Compound & Symmetry & System & measured & Method & Remark & Result \\
\hline
cubic Rb3TaTe4 & I-43m & +3.6% (001) biaxial strain & - & r2SCAN & - & calculated smallest direct gap 1.666 eV \\
tetragonal GeP2Sn & I-42d & - & - & PET-MAD-S 1.6 (machine-learned potential) & - & wavenumber of the lowest-lying optical phonon at the Brillouin zone centre (negative if imaginary) 42.74 cm-1 \\
PbSi5Ge6 & C222 & - & - & PET-OMat-S (machine-learned potential) & - & B0 62 GPa \\
monoclinic Cu5O12V4 & C2/c & - & - & r2SCAN & doubtful & electronic density of states near the Fermi level (within about 0.4 eV) 0.334 states/eV per atom; spin polarization P close to the Fermi level -19.97 % \\
GeSe2 & P-3m1 & - & GeSe2 (amorphous): optical gap 2.1 eV (298 K) & rev-vdW-DF2 & - & calculated band gap Eg 0.00 eV \\
NiAs-type NbS & - & - & volume 15.42 Å³/atom (diffraction) & r2SCAN & - & volume 15.6 Å³/atom \\
Hf3NiN & Cmcm & - & - & WC & - & calculated band gap Eg 0.00 eV \\
rhombohedral Co3Mn & R-3m & - & Co0.75Mn0.25 (alloy, Fm-3m): ordered moment 0.6 μB (for Co, average moment) & r2SCAN & - & electronic density of states near the Fermi level (within about 0.4 eV) 0.890 states/eV per atom; spin polarization P close to the Fermi level -65.87 %; largest local spin magnetic moment μ_spin 3.521 μ_B \\
tetragonal InTi8 & I4/mmm & - & - & mBEEF & - & electronic density of states near the Fermi level (within about 0.2 eV) 1.100 states/eV per atom \\
monoclinic Ag2O6PV & C2/m & -1% (100) biaxial strain & unstrained Ag2O6PV (C2/m): volume 12.33 Å³/atom (diffraction) & PBEsol & - & volume 12.1 Å³/atom \\
FeGa4Al & I4/mcm & +3% uniaxial strain along [110] & - & PBEsol & - & total magnetic moment per atom 0.08 μB/atom \\
rhombohedral AuO2Sc & R-3m & lattice parameters set to AgScO2 values & - & mTASK & - & orientationally averaged effective hole mass (harmonic average) 0.430 m0 \\
rhombohedral Co3CuTaTi & R3m & +2.4% [0001] uniaxial strain & - & HISS+SOC & - & electronic density of states near the Fermi level (within about 0.2 eV) 0.551 states/eV per atom; strain energy Es 6.469 meV atom⁻¹; tension-positive uniaxial stress 6.575 GPa \\
CrCo2 & Pnma & - & - & r2SCAN & - & electronic density of states near the Fermi level (within about 0.4 eV) 0.991 states/eV per atom; Hill-averaged shear modulus GH 153.3 GPa; modulus of elasticity (Hill average) 391.4 GPa; Voigt-Reuss-Hill Poisson ratio ν_VRH 0.276; longitudinal acoustic velocity (polycrystalline average) 7.371 km/s; isotropic aggregate VS 4.098 km/s \\
monoclinic Ag4Ge2S4SeTe & Cm & -1% (001) biaxial strain & - & LAK & - & calculated smallest direct gap 1.116 eV \\
monoclinic AsBi2O8Ta & P2/c & - & - & r2SCAN & - & D_calc 7.387 g/cc; nearest-neighbor distance averaged over all atoms 1.873 Å; lattice constant a 6.155 Å; cell length b 10.41 Å; cell parameter along the c axis 6.200 Å; conventional unit cell angle β 114.9 deg \\